Simulation summary

Within WC, Li2SiS3 (space group Cmc21) (at 4 GPa) is found to have a computed band gap of 2.84 eV.
AgCd₅ (space group P4/mmm) was studied in HSE12s, where its computed band gap equals 0.00 eV.
CrMn₃Mo₂ (space group R-3m) (+0.5% biaxial strain in the (0001) plane) was studied in HSE06, where its computed band gap equals 0.00 eV.
Within HSE06, Ir7Zn (space group Fm-3m) is found to have a computed band gap of 0.00 eV.
monoclinic NiTi (-2% uniaxial strain along [100]) was studied in HISS, where its computed band gap equals 0.00 eV. In experiments on unstrained NiTi (martensite, P21/m), the band gap is 0 eV (metallic, no gap).
BaSr3Zn2 (space group P4mm) was studied in HSE06, where its computed band gap equals 0.00 eV.
CGaHfNb (space group P6₃mc) was studied in WC, where its computed band gap equals 0.00 eV.
Within HSE06, GaTe₂Y (space group Amm2) is found to have a computed band gap of 0.57 eV.
Se₂TeY₂ (space group Immm) was studied in LDA, where its computed band gap equals 1.36 eV.
Within PBEsol, Au3Cu5 (space group Cmmm) (at 6 GPa) is found to have a computed band gap of 0.00 eV.
Within HSE06, F₆HfV (space group Fm-3m) (on the lattice of HfNbF6) is found to have a computed band gap of 4.16 eV.
Within PBEsol, Al₃AuIn₂Sc₃ (space group P-62m) is found to have a computed band gap of 0.00 eV.
high-pressure clinoenstatite (MgO₃Si) (space group C2/c) (at 8 GPa) was studied in HSE06, where its computed band gap equals 6.95 eV. Measurements on MgO3Si (enstatite, Pbca) at ambient pressure find a band gap of 8.8 eV (300 K, normal-incidence specular reflectance).
Al₄Ga₄Se₇Te (space group P3m1) (+2% uniaxial strain along [11-20]) was studied in vdW-DF, where its computed band gap equals 0.87 eV.
GaInP₂ (space group Cm) was studied in HSE06, where its computed band gap equals 1.71 eV. Experimentally, GaInP2 (alloy, F-43m) has a band gap of 1.9 eV (295 K).
Ba2V3O9 (space group P21) was studied in MS-PBEl, where its computed band gap equals 0.94 eV.